DFT results

Calculations on C₄H₁₆Cl₆N₂Pt (space group Immm, orthorhombic) (-2.4% [100] uniaxial strain, lateral dimensions fixed) with mBEEF (remark: doubtful) yield a hole effective mass (harmonic mean over directions) of 4.978 m0. Measurements on CeCo2Si2 (I4/mmm) find a = 3.96, c = 9.78 Å (diffraction). Calculations on cerium cobalt silicide (CeCo₂Si₂) (space group I4/mmm, tetragonal) with DFT (PBEsol) yield a mass density of 7.121 g/cm3, a mean nearest-neighbour distance of 2.417 Å, a cell length a of 3.885 Å, a cell length c of 9.705 Å and an average of the 4 shortest interatomic distances from the Co site of 2.266 Å.